Calculated properties

## GeSi6C (P3m1), +1.5% biaxial strain in the (0001) plane
PBEsol results
density of states within about 0.2 eV of the Fermi energy: 0.105 states/eV per atom
strain energy per atom: 5.059 meV atom⁻¹
⟨σ$_{∥}$⟩ (tension positive): 2.976 GPa

## cinnabar-phase cadmium telluride, uniaxial strain ε = -0.5% along [1-100]
LDA results
remark: without LO-TO splitting
highest-frequency Γ mode without LO–TO splitting: 189 cm-1
lab value: unstrained CdTe (F-43m): highest zone-centre phonon 141 cm⁻¹ (Raman scattering)

## trigonal Ba1 Ca2 Sb2 (P-3m1, no. 164)
r2SCAN results
orientationally averaged effective hole mass (harmonic average): 0.574 m₀

## Mg2AuN (R3m)
r2SCAN+rVV10 results
density of states within about 0.2 eV of the Fermi energy: 0.147 states/eV per atom

## LiLuNiSn (F-43m), +1% biaxial strain in the (001) plane
HSE06 results
remark: without LO-TO splitting
highest-frequency Γ mode without LO–TO splitting: 376 cm-1

## tetragonal Br2 Cl2 Cs2 Sn1 (I4/mmm, no. 139)
PBEsol results
remark: doubtful
softest optical mode frequency at q = 0 (negative if unstable): 10.82 cm-1

## trigonal Cu2 In1 La1 O4 (P-3m1, no. 164)
r2SCAN+D3(BJ)-ATM results
enthalpy of formation: -1.8 eV per atom

## orthorhombic silicon disulfide (Ibam, no. 72), uniaxial strain ε = -1.5% along [100]
PBEsol+D3(BJ) results
remark: doubtful: it relaxed to a cell whose proportions differ from the given one's by over 8%; without LO-TO splitting
highest-frequency Γ mode without LO–TO splitting: 617 cm-1
lab value: unstrained SiS2 (bulk chain structure of edge-sharing tetrahedra, Ibam): highest zone-centre phonon 630 cm⁻¹ (Raman)

## orthorhombic Ir1 Pt1 (Pmmn, no. 59)
HISS results
calculated energy gap: 0.0 eV

## CsRbMg2Cl6 (Fm-3m)
LDA results
average volume per atom: 24 Å^3/atom

## monoclinic Ac1 As4 Cs1 K1 La1 Li4 (Cm, no. 8)
r2SCAN results
remark: doubtful
conduction-band effective mass: 0.58 m₀

## wurtzite cadmium selenide, biaxially strained by -2% in the (10-10) plane
Stillinger-Weber (force field) results
softest optical mode frequency at q = 0 (negative if unstable): 74.05 cm-1